Computed values

MoTe2, sheet, -1% biaxial strain in its plane by DFT (PBEsol) → E_vac − E_VBM 4.90 eV
AlN3Ta2 (P-6m2), under 4 GPa pressure by AM05 → DOS near E_F (about ±0.2 eV) 0.036 states/eV per atom
CuGaZn (Pmmm), using the CuGaAl cell parameters by DFT (PBEsol) → DOS near E_F (about ±0.2 eV) 0.354 states/eV per atom, average Fermi velocity 9.840 10⁵ m/s
GeRh (Pnma), +1.6% [100] uniaxial strain by DFT (r2SCAN) → cell length a 5.751 Å, b-axis length 3.272 Å, length of lattice vector c 6.439 Å, mass density 9.624 g/cm^3, average nearest-neighbour interatomic distance 2.478 Å, distance from germanium to the closest atom in its first coordination shell 2.478 Å; vs lab value: GeRh (Pnma): a = 5.7, b = 3.25, c = 6.48 Å (diffraction, on the paper's own axes); unstrained GeRh (Pnma): density 9.8 g/cm³
ordered AlP0.375As0.625 (Pm) by PET-OMat-S (machine-learned potential) → Voigt–Reuss–Hill shear modulus 41.83 GPa, Hill-averaged Young's modulus 105.2 GPa, ν (Hill average) 0.258, empirically predicted hardness H_V 6.316 GPa, v_L (polycrystal) 6.375 km s⁻¹, transverse acoustic velocity v_T in polycrystalline form 3.643 km s⁻¹
C3GeO8 (C2), biaxially strained by +1.5% in the (001) plane by DFT (LDA) → calculated smallest direct gap 4.244 eV
LaO6Pb2Ta (Pmm2) by DFT (PBE) → calculated smallest direct gap 2.060 eV
Ba2O6PbSn (P4/mmm), biaxially strained by -3% in the (100) plane by PBE+D3(BJ) (remark: doubtful) → DOS near E_F (about ±0.2 eV) 0.013 states/eV per atom
ordered In0.375Ga0.625Se, nanosheet, biaxial in-plane strain ε = -1% by DFT (LDA) → m_e* 0.16 m_e
IMgScSe2 (P2/m) by DFT (PBEsol) → mass density 4.329 g/cm^3, average nearest-neighbour interatomic distance 2.659 Å, cell length a 4.407 Å, b-axis length 3.856 Å, length of lattice vector c 8.237 Å, conventional-cell β 104.0 degrees
Rh2O3(II)-type In2O3, -1.2% [001] uniaxial strain by DFT (PBEsol) (remark: doubtful) → harmonic mean of the directional hole effective masses 2.179 m_e
InN3ScY (C2/m) by DFT (r2SCAN) → volume 13.0 Å³/atom
As3Ga2In4P3 (Cm), biaxially strained by -1% in the (001) plane by DFT (PBEsol) → largest In–ligand distance in the first coordination shell 2.612 Å, strain perpendicular to the (001) plane 0.690 %
CoP2Zr (P4/nmm) by DFT (PBE) → DOS near E_F (about ±0.2 eV) 0.648 states/eV per atom
Co2Ni2Pd (R-3m), biaxially strained by +1% in the (0001) plane by DFT (PBE) → DOS near E_F (about ±0.2 eV) 1.246 states/eV per atom, spin polarisation of the electronic states near the Fermi level -74.59 %, maximum local spin moment 1.799 Bohr magnetons
GaH2O4Y (Pm), biaxially strained by -3% in the (001) plane by DFT (PBE) → calculated smallest direct gap 3.508 eV
MnFePtNi (Pmmm) by DFT (LDA) (remark: doubtful) → ΔE_f -0.05 eV/atom
SiGe3 (P3m1) by DFT (LDA) → calculated smallest direct gap 0.250 eV
BiSbTe3 (Cm) by PET-MAD-S 1.6 (machine-learned potential) (remark: doubtful: it includes the strain energy of another functional's geometry) → ΔE_f -0.13 eV/atom
ordered Sc0.6In0.4N (R-3m), under 2 GPa pressure by DFT (PBEsol) → volume 11.6 Å³/atom
Cd2SeTe (R3m), +3% biaxial strain in the (0001) plane, other dimensions held by SevenNet-l3i5 (machine-learned potential) → energy relative to the unstrained structure 15.30 meV/atom, half-trace of the in-plane stress tensor (compression negative) 2.325 GPa
Fe2MnNi5Pt4 (Pmmm) by SevenNet-l3i5 (machine-learned potential) → Voigt–Reuss–Hill shear modulus 71.58 GPa, Hill-averaged Young's modulus 192.0 GPa, ν (Hill average) 0.341, v_L (polycrystal) 4.739 km s⁻¹, transverse acoustic velocity v_T in polycrystalline form 2.326 km s⁻¹, Debye temperature from elastic wave velocities 330.9 K
wurtzite TeZn by DFT (PBEsol) → calculated band gap 1.30 eV; vs lab value: TeZn (P63mc): band gap 2.3 eV (nanostructure, micro-photoluminescence of single nanowires at room temperature)
CsCl-type TmZn by RPBE → magnetic moment 0.81 μ_B/atom
spinel N4Sn3 by MACE-MPA-0 (machine-learned potential) → empirically predicted hardness H_V 11.88 GPa, v_L (polycrystal) 6.028 km s⁻¹, transverse acoustic velocity v_T in polycrystalline form 3.268 km s⁻¹, Debye temperature from elastic wave velocities 458.5 K; vs lab value: nanoindentation hardness 13 GPa (polycrystal, load 0.003 N, nanoindentation)
AlO8ScTa2 (P2) by DFT (PBEsol) → volume 10.8 Å³/atom
HoRhNi2Ge2 (Cmmm) by DFT (PBE) → volume 15.6 Å³/atom
ordered AlP0.5Sb0.5 (R3m), strained +3.6% in shear between [1-100] and [11-20] by DFT (PBEsol) → energy relative to the unstrained structure 3.826 meV/atom, shear stress 1.388 GPa
N7Nb5TaTi (I4mm) by PET-MAD-S 1.6 (machine-learned potential) → volume 10.6 Å³/atom
tetradymite-type Sb2SeTe2 by r2SCAN+rVV10 (remark: doubtful: it includes the strain energy of another functional's geometry) → total-energy difference E − E_C2/m -50.82 meV/atom
AlBN2 (P-4m2), biaxially strained by +2% in the (110) plane by MACE-MPA-0 (machine-learned potential) → energy relative to the unstrained structure 6.215 meV/atom, half-trace of the in-plane stress tensor (compression negative) 6.001 GPa
Se2V, nanosheet, uniaxial Δa/a_0 = -1%, with a the shortest lattice vector by DFT (PBE) (remark: not the ground state; doubtful) → magnetic moment 0.19 μ_B/atom